PBE gives cubic double perovskite TaBiBa₂O₆ (+1.5% uniaxial strain along [001]) a density of 7.671 g/cm^3, an average distance from each atom to its closest neighbor of 2.249 Å, a smallest first-neighbour distance of bismuth of 2.326 Å, a distance from Bi to its farthest first-shell neighbor of 2.380 Å and a mean transverse strain ε_trans of -0.302 %.
PBE predicts that SnHfSi₂O₈ (I4̄m2) (-3.6% biaxial strain in the (001) plane) has a total energy per atom referenced to zero strain of 34.08 meV per atom and a mean in-plane stress σ∥ (positive = tensile) of -14.38 GPa.
PET-OMAD-S (machine-learned potential) predicts that Rh₃AgPt (R3m) has a Voigt–Reuss–Hill shear modulus of 97.04 GPa, a Hill Young's modulus EH of 255.1 GPa, an elastic constant C11 of 406.0 GPa, an elastic constant C12 of 166.3 GPa, an elastic constant C13 of 139.2 GPa and an elastic constant C33 of 368.4 GPa.
PBEsol predicts that Sn2Cd2Se3Te (P4/mmm) has a cell volume per atom of 25.5 A^3/atom.
mBJ predicts that GeHf5N8 (I-4) (-2.25% biaxial strain in the (001) plane) has a computed bandgap of 2.80 eV.
AM05 predicts that Ga₂MnTi (Cmmm) (remark: doubtful: it includes the strain energy of another functional's geometry) has a formation energy per atom of -0.31 eV/atom.
LDA gives GaInSe₂ (R3m) (remark: doubtful: the gap is so narrow that the bands may be inverted) a reciprocal of the direction-averaged inverse hole effective mass of 0.104 m0.
PBE+D3(BJ) predicts that BiTaC2 (P3m1) has an electronic DOS in a window of about ±0.4 eV centered on the Fermi energy of 0.329 states/eV per atom.
HSEsol gives anatase (titanium dioxide) (-1% uniaxial strain along [110]) a computed bandgap of 3.56 eV. In the lab, unstrained TiO2 (I41/amd) shows an optical gap of 3.2 eV (the edge, not the first allowed direct transition, at room temperature, by optical absorption).
PET-OMat-S (machine-learned potential) predicts that SnTi₂ (P6₃/mmc) (at 5 GPa) has a cell volume per atom of 17.7 A^3/atom. Measurements on SnTi2 (P63/mmc) at ambient pressure find a volume of 17.81 Å³/atom (diffraction).
LDA gives Zr₃S₂Se₂Te₂ (C2/m) (remark: doubtful) an electronic DOS in a window of about ±0.2 eV centered on the Fermi energy of 0.213 states/eV per atom.
PBE gives Zr6Co6CuZn16 (Fm-3m) a unit-cell parameter a of 12.02 Å.
PBEsol predicts that L12 Zn₃Nb (Pm3̄m) has a bulk elastic modulus of 140 GPa.
LDA gives SnSiO₄ (C2) (+1% biaxial strain in the (010) plane) a total energy per atom referenced to zero strain of -0.018 meV per atom and a mean in-plane stress σ∥ (positive = tensile) of 0.231 GPa.
PBEsol predicts that MnNi2CoB2 (Cm) has a density of 8.098 g/cm^3, an average distance from each atom to its closest neighbor of 2.086 Å, a unit-cell parameter a of 6.921 Å, a cell parameter along the b axis of 4.191 Å, a lattice parameter c of 4.971 Å and a cell angle beta (conventional cell) of 134.0 °.
PBE gives Mn₂CaBaO₆ (Fm3̄m) (remark: not the ground state) a maximum spin magnetic moment on a single atom of 2.678 μB.